First-principles data

## TaW2Mo2 (space group R-3m)
r2SCAN results
cell volume per atom: 16 Å^3/atom

## In2AlAs3 (space group Cc)
r2SCAN+rVV10 results
cell volume per atom: 26 Å^3/atom

## LuIr2B2(001) (space group I4/mmm)
r2SCAN results
remark: on the Lu side of (001), nearest to B and Lu
DFT-r2SCAN energy of side-by-side CH4 dissociation products: -0.61 eV

## CoNi (space group R-3m), (10-17) surface
r2SCAN results
surface energy per unit area: 2.4 J m-2

## Rh2InGa (space group Fm-3m)
r2SCAN+rVV10 results
magnetic moment per atom: 0.0 μB/atom

## Zr15C13O4 (space group P-3m1)
r2SCAN results
shear modulus of elasticity: 98 GPa
Young's modulus E: 233 GPa

## Lu7ScHf6N14 (space group R-3)
PBEsol results
line resistivity at 8 nm linewidth and 300 K (square cross-section): 27.4 micro-ohm cm

## Ni2Pd4Pt3(107) (space group I4/mmm)
r2SCAN results
WF: 5.1 eV

## HfW3Cl10 (space group C2/m), gap: G0W0, wavelength: 589, thickness: 500
r2SCAN with spin-orbit coupling, by independent particles and with the shift to G0W0's gap, at long wavelengths results
static refractive index (independent-particle approximation with spin-orbit coupling): 2.02
static birefringence Δn (IPA, with SOC): 0.013

## Li11RhMo6O24 (space group P1)
HSE06 results
computed smallest direct gap: 2.76 eV
computed E_gap with SO coupling: 2.73 eV
density: 3.26 g/cm³
formation energy ΔEcp relative to the most competing phases: 46 meV/atom

## MnCoC(31-1) (space group P2_1/c)
r2SCAN results
surface energy per unit area: 2.0 J m-2

## Mg8Hg7TcSe8S8 (space group R3m)
r2SCAN+rVV10 results
magnetic moment per atom: 0.0 μB/atom

## PbLu4Se3 (space group I4/mmm)
r2SCAN+rVV10 results
E_form: -1.5 eV/atom

## R-Nb2O5 (space group C2/m)
HSE06 (on a learned potential's structures, which DFT didn't relax again where its forces were small, with any size correction from that potential's own relaxations, and in HSE06's lattice) results
HSE06 hydrogen interstitial migration energy for three-dimensional diffusion: 0.78 eV

## FeCoSb (space group F-43m), compare: mixture
PBEsol results
PBEsol band gap: 0.00 eV

## HgCl2 (space group P4_2/mnm)
an optimally tuned hybrid with spin-orbit coupling results
computed energy band gap: 4.7 eV
experiment: HgCl2 (Pnma): optical gap = 4.45 eV (300 K, optical absorption edge)

## Sr2Sb2O7 (space group Fd-3m)
r2SCAN+rVV10 results
magnetic moment per atom: 0.0 μB/atom

## CsGaO2 (space group I-42d)
r2SCAN+rVV10, for its lowest face results
E_surf: 0.91 J m-2
ionisation energy (IE) for this crystal face: 3.40 eV

## Ba2SrH4Cl2 (space group I4/mmm), (001) surface
r2SCAN results
surface energy per unit area: 0.2 J m-2

## CoSi4 (space group I4_1/amd)
r2SCAN results
shear modulus of elasticity: 91 GPa
Young's modulus E: 228 GPa

## ScCoPt5Sn (space group P4/mmm)
r2SCAN results
shear modulus of elasticity: 86 GPa
Young's modulus E: 226 GPa

## OsIrSiP7 (space group Pc)
r2SCANh results
computed smallest direct gap: 1.63 eV
density: 6.67 g/cm³
formation energy ΔEcp relative to the most competing phases: 50 meV/atom

## Sb2TeSe2 (space group R3m)
r2SCAN+rVV10 results
minimum anti-site pair energy: 0.97 eV

## BiCuBr4 (space group I41/a), (100) surface
the study of adsorption in HSE06 (starting from r2SCAN's structures) results
energy of adsorption of CO from the Heyd–Scuseria–Ernzerhof (HSE06) functional: -0.52 eV

## K2C2O4·H2O(001) (space group C2/c)
r2SCAN results
surface energy per unit area: 0.3 J m-2

## RhAuZn (space group P4/nmm)
r2SCAN results
density: 13.51 g/cm³
formation energy ΔEcp relative to the most competing phases: 80 meV/atom
energy of cohesion: 3.63 eV/atom
DOS at the Fermi level: 0.45 per eV per atom

## ScNi4Sn (space group F-43m)
r2SCAN results
shear modulus of elasticity: 66 GPa
Young's modulus E: 175 GPa

## ScNiGa2 (space group Cmcm), interstitial hydrogen atom
r2SCAN results
change in total magnetization of the cell upon insertion of one H atom: 0.00 μB

## Ba3ScHfZrO8F (space group Imma)
HSE06 results
computed energy band gap: 5.1 eV

## K3Sr2Ca2Bi3F20(111) (space group Cmm2)
r2SCAN results
surface energy per unit area: 0.4 J m-2

## Cu2Au5 (space group C2/c)
r2SCAN results
shear modulus of elasticity: 22 GPa
Young's modulus E: 64 GPa

## CsLiAl2Te2S2 (space group C2/m)
r2SCAN+rVV10 results
mean surface energy of the equilibrium morphology: 0.21 J m-2
percentage area of the main crystallographic form in the equilibrium habit: 32 %
flatness of the equilibrium crystal shape: 1.68
crystal elongation from the Wulff construction: 1.9
sphericity of the Wulff shape: 0.77
ΔEf (5 nm particle): -1.104 eV/atom